{"formula": "CsTi2Se3S", "sg": "R-3m", "xc": "GGA-PBE", "volume [Å3/atom]": 28.5}
{"formula": "α-lithium aluminum oxide", "sg": "R-3m", "measured": "density = 3.401 g/cm³ (α)", "xc": "r2SCAN+rVV10", "density [g/cm³]": 3.45, "formation energy ΔE_cp relative to the most competing phases [meV/atom]": -89, "E_coh [eV/atom]": 5.78}
{"formula": "BaRu4B4", "sg": "P42/n", "xc": "GGA-PBE", "net spin moment [μ_B/atom]": 0.00}
{"formula": "InOCl (indium oxychloride)", "sg": "P4/nmm", "xc": "r2SCAN+rVV10", "calculated band gap [eV]": 2.01}
{"formula": "La2CuSi2", "sg": "Cmcm", "xc": "r²SCAN", "net spin moment [μ_B/atom]": 0.12}
{"formula": "LaRh2Si2", "sg": "I4/mmm", "case": "(116) surface", "xc": "r²SCAN", "workfunction [eV]": 3.62}
{"formula": "tetragonal copper manganese arsenide", "measured": "MnCuAs (tetragonal Cu2Sb type, P4/nmm): ordered moment = 3.6 μB (film, for Mn, 300 K, neutron diffraction)", "xc": "r²SCAN", "site magnetic moment (max.) [Bohr magnetons]": 3.97, "magnetic polarization J [T]": 0.00, "Fermi-level spin polarization magnitude [%]": 0.0, "FM stabilisation energy against the most favourable competing order [meV per magnetic atom]": -155}
{"formula": "crystal of silicon grown at 1100 °C with gallium impurities at a density of 10^18.5 cm⁻³", "xc": "r2SCAN", "log10 of the free hole concentration p in cm⁻³": 18.38, "solid solubility as log10(atoms/cm³)": 20.39, "supersaturation (μ − μ_sat) [eV]": -0.747}
{"formula": "(112) D022 MoNi3 surface", "sg": "I4/mmm", "xc": "PET-MAD, on structures that it relaxed and DFT didn't", "remark": "on (112), nearest to Mo and Ni", "energy barrier for dissociating gaseous N2 on the surface from a machine learning force field (MLFF), with structures optimised by the same model [eV]": 0.43, "N2 dissociation barrier from the adsorbed state, with energies and relaxed structures from a machine-learned interatomic potential [eV]": 0.99, "MLIP transition-state energy for N2 dissociation on MLIP-relaxed structures [eV]": 0.43}
{"formula": "Nb2O3Br4", "sg": "C2", "xc": "r2SCAN+rVV10", "volume [Å3/atom]": 24.0}
{"formula": "L12 Pt3Zn", "xc": "GGA-PBE", "density [g/cm³]": 17.82, "formation energy ΔE_cp relative to the most competing phases [meV/atom]": 7, "E_coh [eV/atom]": 4.75, "Fermi-level density of states [per eV per atom]": 0.99}
{"formula": "(10-12) AlB2-type BaGa2 surface", "sg": "P6/mmm", "xc": "GGA-PBE", "specific surface energy [J m⁻²]": 0.68}